First-principles data

Formula  Symmetry  Case  Functional  Remark  Result  observed
Ge<sub>5</sub>Si(11-20) surface  P3m1  6.0 Å thick hydrogen-passivated film  GGA-PBE  -  theoretical E<sub>g</sub>^dir 1.519 eV  -
BaSrZn2Ge2  P-6m2  neutral Ba vacancy, 24-atom cell  WC  -  D(E) averaged from about 0.4 eV below to about 0.4 eV above E<sub>F</sub> 0.426 states/eV per atom  -
Na2ClBr  R-3m  (11-20) surface, 11.9 Å film  HSE06@PBE  -  electron affinity χ 1.68 eV  -
(101) NaGaTe2 surface  I4/mcm, tetragonal  13.0 Å film  GGA-PBEsol  -  surface energy γ 0.41 J/m^2  -
dolomite CaMgC2O6  R-3  neutral C vacancy, 40-atom cell  GGA-PBEsol  -  theoretical maximum bandgap in the neighbourhood of the Fermi energy 3.031 eV; theoretical energy gap between occupied and unoccupied states 0.000 eV  -
gamma-phosphorus(V) nitride  -  -  SevenNet-0 (machine-learned potential)  -  cell volume per atom 9.5 A^3/atom  volume = 9.25 Å³/atom (diffraction)
IrPtNi<sub>2</sub>Si<sub>4</sub>  Pm  neutral nickel on the platinum site, 32-atom cell, μ<sub>i</sub> = μ<sub>i</sub>(pure element)  PET-OMat-S (machine-learned potential)  -  formation energy E<sub>f</sub> 0.45 eV  -
Cs<sub>3</sub>RbCl<sub>4</sub>  Im-3m  -  vdW-DF-cx  -  cell volume per atom 31.8 A^3/atom  -
MoW<sub>3</sub>Pt<sub>6</sub>Au<sub>6</sub>  I4mm  -  GGA-PBEsol  doubtful: it includes the strain energy of another functional's geometry  energy of mixing ΔE<sub>mix</sub> (reference states: Mo<sub>2</sub>Pt<sub>3</sub>Au<sub>3</sub> and W<sub>2</sub>Pt<sub>3</sub>Au<sub>3</sub>, both in space group P4mm) 3.443 meV per atom  -
HfZrO4  Pmn21  neutral Zr-on-Hf antisite, 24-atom cell  r²SCAN  -  mean outward displacement of first-shell atoms from the defect site 0.019 angstrom; largest displacement magnitude among host-lattice atoms 0.022 angstrom  -
YRuBi  F-43m  -  MACE-MPA-0 (machine-learned potential)  -  cell volume per atom 24.7 A^3/atom  -
WSTe  P-6m2  neutral sulfur vacancy defect, biaxial ε<sub>∥</sub> = -1.2% on (0001), 24 atoms/cell  LDA  -  M<sub>tot</sub> per cell 0.002 μ_B; maximum site-projected spin moment 0.001 μ_B  -